Calculated properties

Within PBE+U, Co₂GaAlO₅ (space group #194) is found to have a lattice constant a of 3.187 Å and a lattice constant c of 22.57 Å.
Within PBEsol, EuMg₂Bi₂ (space group #164) is found to have a largest spin moment on one atom of 6.635 μB.
Within PBEsol, CdMn₂ZnTe₄ (space group #6) is found to have a largest spin moment on one atom of 4.196 μB.
ordered Mo₀.₅W₀.₅S₂ (space group #12) was studied in GFN1-xTB (tight binding), where its calculated band gap equals 1.9 eV. When Mo0.5W0.5S2 (alloy, P63/mmc) is measured, the band gap is 1.4 eV (photoluminescence at ambient conditions).
Within RPBE, Ag₃Cu₂NiSn₂ (space group #38) (remark: doubtful: it includes the strain energy of another functional's geometry) is found to have a formation energy of 0.1 eV/atom.
Within PBEsol, NaLaTi₂O₆ (space group #123) is found to have a bulk modulus of 193 GPa.
TiAlCo₄ (space group #216) was studied in LDA, where its net magnetic moment equals 0.0 μB/atom.
layered hexagonal AlN (space group P63/mmc) (+0.75% biaxial strain in the (10-10) plane) was studied in PBE, where its static dielectric constant equals 48. Experiment gives unstrained AlN (phase not stated) a static permittivity of 8.5 (ceramic, liquid-phase sintered).
Within PBEsol, BaSrNb2O6 (space group Fm-3m) (remark: doubtful: it includes the strain energy of another functional's geometry) is found to have a formation energy of -2.9 eV/atom.
Within PBE, Hf₂Nb₃ (space group #69) (+1.5% equibiaxial strain in (100), other strain components zero) is found to have a mean distance to the nearest neighbour of 2.854 Å, a shortest distance from Nb to its first shell of neighbours of 2.716 Å and a longest distance from Nb to its first shell of neighbours of 3.537 Å.
Within PBEsol, Ga₂AlAs₃ (space group #44) (biaxially strained by +1.6% in the (001) plane) is found to have an energy relative to the unstrained cell of 3.916 meV/atom and a mean in-plane stress, positive in tension of 1.695 GPa.
SnS₂ (space group #194) was studied in PBE+D3(BJ) (remark: doubtful), where its density of states within about 0.2 eV of the Fermi level equals 0.141 states/eV per atom.